First-principles data

crystal; space group; system; functional; remark; result; experiment
rocksalt indium nitride; -; -; LDA; -; DOS near EF (about ±0.2 eV) 0.037 states/eV per atom; -
ordered MgSn0.5Si0.5As2; I-4; biaxial ε∥ = -1%, (110) plane; PBEsol; -; "E_strain 1.541 meV per atom; mean in-plane normal stress in the tension-positive convention -0.908 GPa"; -
Na2Au; I4/mcm; -; PBE; -; average volume per atom 25.7 A^3/atom; volume = 25.31 Å³/atom (diffraction)
TiZn2; Fd-3m; -; r²SCAN; -; average volume per atom 14.8 A^3/atom; TiZn2 (P63/mmc): volume = 15.19 Å³/atom (diffraction)
GaAl2P3; C222; biaxial ε∥ = -1%, (010) plane; LDA; -; orientationally averaged effective hole mass (harmonic average) 0.292 m0; -
WCS; C2/m; -; PBE; -; average volume per atom 12.0 A^3/atom; -
YPd3Ge; P4mm; -; PBE; -; bulk modulus 97 GPa; -
AgInAsCl; P3m1; biaxial ε∥ = -2%, (0001) plane; LDA; -; "E_strain 6.022 meV per atom; mean in-plane normal stress in the tension-positive convention -1.844 GPa"; -
GeBiSbTe4; -; nanosheet, in-plane εxx = εyy = +1%; HSE06; -; calculated Eg 0.53 eV; -
Sr2TiRuO6; P4/mmm; biaxial ε∥ = +2.4%, (001) plane; r²SCAN; doubtful; net spin moment 0.20 μ_B/atom; -
ZnSnSe2; Pm; -; PBEsol; -; "polycrystalline shear modulus in the Voigt-Reuss-Hill approximation 12.16 GPa; Hill Young's modulus EH 32.70 GPa"; -
ordered GaAs0.8Sb0.2; Cm; uniaxial [010] strain of +4.5%; HSE06@PBE; -; calculated minimum direct band gap 0.241 eV; -